{"compound": "Cs3KRb2Cl3Br3", "space_group": "Cmm2", "system": "+3.6% biaxial strain in the (010) plane, other dimensions held", "method": "PBE", "theoretical bandgap energy [eV]": 4.0}
{"compound": "tetragonal Mg2CdZnO4", "space_group": "P4/mmm", "system": "+2% uniaxial strain along [110]", "method": "LDA (VWN)", "theoretical bandgap energy [eV]": 0.0}
{"compound": "tetragonal KBiHf2O6", "space_group": "P4/mmm", "method": "HSE06@PBE", "theoretical bandgap energy [eV]": 3.7}
{"compound": "tetragonal Mg2SnSiN4", "space_group": "I-4", "system": "-1.6% uniaxial strain along [001]", "method": "PBE", "theoretical bandgap energy [eV]": 2.0}
{"compound": "tetragonal ordered InP0.5As0.5", "space_group": "P-4m2", "method": "rSCAN", "theoretical bandgap energy [eV]": 0.5}
{"compound": "cubic perovskite PbSnO3", "space_group": "Pm-3m", "measured": "PbSnO3 (Fd-3m): band gap 2.8 eV (powder, UV-vis diffuse reflectance)", "method": "GW (G₀W₀@PBE)", "theoretical bandgap energy [eV]": 2.6}
{"compound": "Na4Cr4PAs3", "space_group": "Pmm2", "method": "LDA", "theoretical bandgap energy [eV]": 0.0}
{"compound": "hexagonal ordered Ge0.75Si0.25", "space_group": "P6_3mc", "system": "+3% shear strain between [0001] and [1-100]", "method": "GW (G₀W₀@PBE)", "remark": "doubtful: the step to a band edge, which was taken from another method's bands, may not hold here", "theoretical bandgap energy [eV]": 0.5}
{"compound": "cubic AuO2", "space_group": "Fd-3m", "method": "rVV10", "theoretical bandgap energy [eV]": 0.0}
{"compound": "rhombohedral Sn2Bi2Te5", "space_group": "R3m", "method": "rev-vdW-DF2", "theoretical bandgap energy [eV]": 0.0}
{"compound": "tetragonal ZrO2", "measured": "band gap 5.8 eV (tetragonal)", "method": "GW (G₀W₀@PBE)", "theoretical bandgap energy [eV]": 5.6}
{"compound": "stannite-type Cu2ZnSnSe4", "system": "+0.5% biaxial strain in the (100) plane", "measured": "unstrained Cu2ZnSnSe4 (tetragonal (kesterite or stannite), I-4): band gap 0.95 eV (300 K, spectroscopic ellipsometry)", "method": "PBEsol", "theoretical bandgap energy [eV]": 0.0}